Formula & Symmetry & System & observed & Method & Remark & Result \\
\hline
Ga6AlInAs7Sb & Cm & -1.5% [001] uniaxial strain & - & LAK & - & computed bandgap energy 1.13 eV \\
HfMnAu6 & C2/m & +3.6% [010] uniaxial strain, lateral dimensions fixed & - & DFT-r2SCAN & - & total magnetic moment per atom 0.57 Bohr magnetons per atom \\
TiVCr2N4 & Pmm2 & at 1.5 GPa & - & mBEEF & doubtful & total magnetic moment per atom 0.38 Bohr magnetons per atom \\
lead(IV) sulfide (PbS2) & P4/nmm & cell parameters taken from NpS2 & - & PET-OMat-S (machine-learned potential) & - & minimum optical phonon frequency ω_min at the Γ point (imaginary modes negative) -34.54 1/cm \\
Hf5TiC4N2 & C2/m & - & - & PET-OMat-S (machine-learned potential) & - & minimum optical phonon frequency ω_min at the Γ point (imaginary modes negative) 96.95 1/cm \\
Mg2Y2MnS6 & C2/m & cell parameters taken from Mg2Sc2MnS6 & - & DFT-r2SCAN & - & average nearest-neighbor distance ⟨dNN⟩ 2.535 angstrom; ⟨d⟩ from the Y site to its 6 NNs 2.667 angstrom \\
Ba2UCrO6 & P4/mmm & P4/mmm-type order, 33% pairs of dissimilar atoms & - & DFT-HSE06 & doubtful: it includes the strain energy of another functional's geometry & ΔE relative to the Fm-3m configuration 63.87 meV atom⁻¹ \\
Sn3Si5C8 & P3m1 & cell parameters taken from Ge3Si5C8 & - & rev-vdW-DF2 & - & average nearest-neighbor distance ⟨dNN⟩ 1.864 angstrom; Sn-site bond distance averaged over the first neighbor shell 2.274 angstrom \\
AuPd2CuSn2 & P3m1 & - & - & PET-OMat-S (machine-learned potential) & - & volume per atom 17.6 Å3/atom \\
Hg4Se3Te & R3m & -1% (0001) biaxial strain & - & DFT-r2SCAN & - & computed bandgap energy 0.00 eV \\
ytterbium dodecaboride (YbB12) & Fm-3m & cell parameters taken from PuB12 & - & DFT-PBEsol & - & minimum optical phonon frequency ω_min at the Γ point (imaginary modes negative) 62.33 1/cm \\
SiH8 & I-4m2 & at 2 gigapascals & - & MS1 & - & mh* (harmonic average over directions) 2.106 m₀ \\
PuSn & Fm-3m & - & - & DFT-PBEsol & not the ground state; without LO-TO splitting & ω_max(Γ) 137 1/cm \\
α-nitrogen & Pa-3 & at 1.5 gigapascals & N2 (Pa-3): optical gap 8.5 eV (film, 6 K, VUV absorption) & HSE12 & doubtful: the result may owe much to the strain of another method's geometry & computed bandgap energy 9.84 eV \\
Ni7Cu2 & P-62m & - & - & DFT-HSE06 & - & computed bandgap energy 0.00 eV \\
RhZn13 & C2/m & - & - & HSEsol & - & computed bandgap energy 0.00 eV \\
V2Ta3Nb2C7 & R3m & +2.4% [0001] uniaxial strain & - & DFT-r2SCAN & - & unit-cell parameter a 3.098 angstrom; c 54.13 angstrom; ρ_calc 10.13 g/cm^3; average nearest-neighbor distance ⟨dNN⟩ 2.190 angstrom; shortest V–X distance (X in the first shell) 2.132 angstrom; d_max from V to its first coordination shell 2.167 angstrom \\
CdV2S6 & C2/m & cell parameters taken from MnV2S6 & - & optB88-vdW & doubtful & average DOS within approximately ±0.2 eV of the Fermi level 0.436 states/eV per atom \\
MnCo8 & I4/mmm & - & - & vdW-DF2 & doubtful: it includes the strain energy of another functional's geometry & ΔEf 0.06 eV atom⁻¹ \\
Mo & Fm-3m & - & - & DFT-r2SCAN & - & average DOS within approximately ±0.2 eV of the Fermi level 1.200 states/eV per atom; average vF 5.559 10⁵ m/s; E − E_bcc 485.1 meV atom⁻¹ \\
tetragonal hafnia & - & - & HfO2 (phase not stated): smallest direct gap 5.9 eV & HSE06@PBE & - & computed minimum vertical band gap 6.630 eV \\
Mg2Fe3In & R-3m & - & - & PET-OMat-S (machine-learned potential) & - & K0 85 GPa \\
La3AsS3 & P21/m & -0.8% [001] uniaxial strain & - & DFT-HSE06 & - & computed bandgap energy 0.78 eV \\
Mo2SnSi & R3m & - & - & DFT-r2SCAN & - & volume per atom 16.7 Å3/atom \\
In2Sn7 & P-31m & - & - & DFT-PBEsol & - & computed bandgap energy 0.00 eV \\
IrTe6Br3 & R-3c & +1.5% [0001] uniaxial strain, lateral dimensions fixed & - & rev-vdW-DF2 & - & conduction-band effective mass 0.31 m₀ \\
palmierite-type Ba3Nb2O8 & - & - & - & WC & - & conduction-band effective mass 0.43 m₀ \\
Rb2AgCuTe2 & P-6m2 & cell parameters taken from K2AgCuTe2 & - & mBEEF & - & conduction-band effective mass 0.12 m₀ \\
LaIrPb2 & Cmcm & - & - & optB86b-vdW & doubtful: it includes the strain energy of another functional's geometry & ΔEf -0.28 eV atom⁻¹ \\
TaW3S5Te3 & P3m1 & - & - & HSE06+D3(BJ) & - & average DOS within approximately ±0.4 eV of the Fermi level 0.169 states/eV per atom \\
InGaB2Sb4 & P1 & - & - & DFT-r2SCAN & doubtful: the result may have an error that comes from the set-up or the analysis & Sb-site bond distance averaged over the first neighbor shell 2.473 angstrom \\
ZrIr2Au & P4/mmm & +2% [001] uniaxial strain, lateral dimensions fixed & - & vdW-DF & - & computed bandgap energy 0.00 eV \\